Calculated properties

formula; symmetry; system; observed; functional; remark; result
Al5P3As2; R3m; +2.4% biaxial strain in the (0001) plane, other dimensions held; -; GFN1-xTB (tight binding); -; "E_strain 12.05 meV atom⁻¹; average in-plane stress (tensile positive) 3.514 GPa"
GaAl2N3; I-4m2; uniaxial strain ∥ [100]: +1.6%; -; r²SCAN; -; "cell length c 13.08 angstrom; density 4.235 g cm⁻³; nearest-neighbor distance averaged over all atoms 1.904 angstrom; shortest bond length from Ga to its first coordination sphere 1.950 angstrom; d_max from Ga to its first coordination shell 1.957 angstrom; average strain perpendicular to the loading direction -0.395 %"
Ba2Hg; I4/mmm; -; -; PBEsol; -; ΔEf -0.4 eV atom⁻¹
Cu3Au-type Mn3Pt; -; -; volume = 14.08 Å³/atom (diffraction); PBEsol; -; atomic volume 12 Å3/atom
HgHfBr6; R-3; -; -; SevenNet-0+D3(BJ) (machine-learned potential); -; atomic volume 30 Å3/atom
LaGeAl; P-6m2; -; -; vdW-DF3-opt1; -; "D(E) averaged from about 0.2 eV below to about 0.2 eV above EF 0.217 states/eV per atom; Fermi velocity averaged over the Fermi surface 3.864 10⁵ m/s"
C2BrNO; P-1; -; -; HSE06+D3; -; calculated E_gap 4.6 eV
Zr3WO8; P1; -; -; HSE06; doubtful: it includes the strain energy of another functional's geometry; alloy formation enthalpy from the P21/c parent compounds ZrO2 and WO2 74.18 meV atom⁻¹